Computed values

optB86b-vdW run on AuCl (Cmme, orthorhombic) finished: E_f = -0.27 eV atom⁻¹; vs experimental value: AuCl (orthorhombic): formation enthalpy -35 kJ/mol (298.15 K)
r²SCAN run on SrLaNi3As3O (P4/nmm) finished: density ρ = 6.64 g/cc, energy relative to competing phases = -1 meV atom⁻¹, cohesive energy per atom = 4.77 eV atom⁻¹, density of states at the Fermi level = 0.51 per eV per atom
r²SCAN run on CaMn5As4 (C2/m) finished: calculated band gap = 0.12 eV
r²SCAN+rVV10 run on CsBa2I4Cl (I4/mcm, tetragonal) finished: E_f = -2.16 eV atom⁻¹
HSE run on MgZnSi (F-43m, cubic) finished: density ρ = 3.45 g/cc, energy relative to competing phases = 70 meV atom⁻¹
r²SCAN+rVV10 run on KB3O5 (Cm, monoclinic) finished: density ρ = 2.03 g/cc, energy relative to competing phases = 39 meV atom⁻¹, cohesive energy per atom = 6.37 eV atom⁻¹
r²SCAN+D4, averaged at 300 K run on α-HfNBr finished: ⟨m_h*⟩ = 0.65 m₀
r²SCAN+rVV10 run on LiAuTe (F-43m) finished: compression modulus = 62 GPa
r²SCAN run on TeI3Br (Immm) finished: calculated E_P at the smallest direct gap = 0.00 eV, calculated optical absorption edge minus bandgap = 0.27 eV
r²SCAN run on M'-LuTaO4 finished: ε_s = 18.1; vs experimental value: static permittivity 16.2 (M'-type fergusonite, P2/a, ceramic, 300 K, infrared reflectivity fit)
r²SCAN+rVV10, averaged at 300 K run on NbS2ICl (Cm, monoclinic) finished: ⟨m_h*⟩ = 0.58 m₀
r²SCAN+rVV10 run on Y2O2(O2) (P-3m1, trigonal) finished: atomic volume = 13.5 Å3/atom; vs experimental value: Y2O2(O2) (P21/c): volume 17.16 Å³/atom (diffraction)
r²SCAN+rVV10 run on Sr3Cd3Sb4 (I-43d, cubic) finished: E_f = -0.73 eV atom⁻¹
r²SCAN run on Li2Pt2ZnGe2 (Pmm2, orthorhombic) finished: width of the spectral range with hyperbolic behavior = 0.00 eV, chroma = 37, CIE L* = 87, a* = -2, CIELAB yellow-blue coordinate b* = 37, lowest plasma energy E_p over electric-field directions = 6.31 eV
anisotropic Eliashberg theory in PBEsol run on Ba2Mg (I4/mmm, tetragonal) finished: superconducting critical temperature T_c (anisotropic Migdal–Eliashberg) = 0.3 K
r²SCAN run on Cs3Ag2Ge2Cl9 (Cm, monoclinic) finished: magnetic moment = 0.00 μB/atom